Simulation summary

We ran DFT-PBE on the (110) face of Ni₂SiGe (Pmc2₁, orthorhombic) (8.7 Å thick) and found that its work function φ is 4.63 eV.

When a nanosheet of Bi₃SbTe₆ is calculated with DFT (LDA), the ionization potential (IP) is 5.39 eV.

We ran PBE+D3(BJ) on Pb substituting for Bi (next to 4 Se and 2 Te) in BiSbSeTe2 (P1) (1 in 6) and found that its unit cell dimension a is 4.225 Å, its cell length b is 7.338 Å, its unit-cell parameter c is 10.23 Å, its average bond length at the dopant site (6 nearest neighbors) is 3.085 Å and its relative variation of the volume per atom is -0.483 %.

We ran DFT-PBE on a neutral Mo vacancy in MoTaS₂Te₂ (P-6m2, hexagonal) (supercell size: 24 atoms) and found that its DOS within ~0.4 eV of EF is 0.841 states/eV per atom.

We ran PET-MAD-S 1.6+D3(BJ) (machine-learned potential) on Ge₃Hf₂SiN₈ (C2, monoclinic) and found that its maximum phonon frequency at Γ (simulation cell) is 874.5 cm-1.

When germanium-IV is calculated with optB86b-vdW (remark: doubtful), the DOS within ~0.4 eV of EF is 0.190 states/eV per atom.

We ran DFT-PBE on Fe₂As (diiron arsenide) (P-62m, hexagonal) and found that its crystallographic density Dx is 8.213 g/cc, its mean NN distance is 2.370 Å, its unit cell dimension a is 6.064 Å, its unit-cell parameter c is 3.555 Å and its mean nearest-neighbour (NN) distance of arsenic for a coordination number of 9 is 2.445 Å.

We ran PET-OMat-S+D3(BJ) (machine-learned potential) on a neutral S vacancy in MoSSe (P-6m2) (24-atom cell, from the pure elements) and found that its formation energy E_f is 3.50 eV.

When Ta₅ZrC₆ (P-3m1, trigonal) is calculated with DFT-r2SCAN, the DOS within ~0.4 eV of EF is 0.282 states/eV per atom.

Measurements on the (110) surface of GaAs (F-43m) find an ionisation energy of 5.47 eV (single crystal, (110) face, cleaved surface, photoelectric yield spectra). When the (110) surface of zinc-blende GaAs (F-43m) (16.3 Å film) is calculated with rSCAN, the ionization potential (IP) is 5.23 eV.

When InAl3O6 (R3) is calculated with DFT-PBEsol (remark: doubtful: it includes the strain energy of another functional's geometry), the formation energy is -2.66 eV atom⁻¹.

Experiment gives SnS2 (P-3m1) an ionisation energy of 6.44 eV (single crystal, 300 K, slight surface contamination, possible band bending, XPS). We ran HSE06+D3(BJ) on a sheet of 4H-SnS2 (P63mc) (4 layers) and found that its ionization potential (IP) is 7.20 eV.

We ran rev-vdW-DF2 on a nanosheet of CrWO₆ (P4/n, tetragonal) (layer count 2) (remark: doubtful) and found that its ionization potential (IP) is 8.66 eV.

In the lab, undoped ZrO2 (P21/c) shows a band gap of 5.5 eV. When a Nb substitutional on Zr in monoclinic zirconia (doped with 12.5% niobium) is calculated with mBJ, the calculated width of the largest electronic gap close to EF is 2.984 eV and the calculated HOMO-LUMO energy gap ΔEHL is 1.143 eV.

Experiment gives the (001) surface of KCl (Fm-3m) a surface energy of 0.11 J/m² ((001) face, extrapolated to 0 K, cleavage or contact angle). We ran DFT-PBEsol on the (001) face of B1 potassium chloride (15.6 Å thick) and found that its surface energy is 0.13 J m⁻².

As measured, Mg0.5Zn0.5O (alloy) has a band gap of 4.5 eV (film). We ran revPBE on MgZnO2 (P3m1) and found that its calculated width of the largest electronic gap close to EF is 1.909 eV and its calculated HOMO-LUMO energy gap ΔEHL is 1.909 eV.

When the (010) surface of Zn5S3SeTe (Imm2) (7.9 Å film) is calculated with HSEsol, the calculated minimum vertical band gap is 2.413 eV.

When Ag₄SrBaAs₄ (I4₁/amd, tetragonal) is calculated with DFT-PBE, the atomic volume is 23.4 A^3/atom.

When a C substitutional on N (next to 3 Si) in Ge₃Si₃N₈ (R3, rhombohedral) (sublattice concentration 1/16) is calculated with DFT-PBEsol, the net spin magnetic moment per cell is 1 μ_B and the highest spin magnetic moment among all atomic sites is 0.368 μ_B.

When a sheet of HfS2 (P63mc) (1 layer) is calculated with PBE+D3(BJ), the formation energy is -1.61 eV atom⁻¹.

In experiments on Sc2O3 (Ia-3), the volume is 11.80 Å³/atom (diffraction). When Sc₂O₃ (scandium oxide) (R-3c, rhombohedral) is calculated with DFT-PBEsol, the atomic volume is 11.5 A^3/atom.

We ran DFT-PBE on a neutral Si vacancy (site 1 of 2) in SnGeSi₂O₈ (Imm2, orthorhombic) (supercell size: 36 atoms) (remark: doubtful: the moment doesn't fit the electron count, so bands are partly filled on this k-mesh) and found that its net spin magnetic moment per cell is 3.805 μ_B and its highest spin magnetic moment among all atomic sites is 0.545 μ_B.

We ran RPBE on the (11-20) surface of InBP2 (R3m) (3.7 Å film) and found that its ionization potential (IP) is 5.29 eV.

As measured, undoped LiGaSe2 (Pna21) has a band gap of 3.65 eV (single crystal, 298 K). We ran DFT-PBEsol on Sb substituting for Se (site 1 of 2) in LiGaSe2 (Pna21) (1 in 16) and found that its calculated width of the largest electronic gap close to EF is 1.124 eV and its calculated HOMO-LUMO energy gap ΔEHL is 0.498 eV.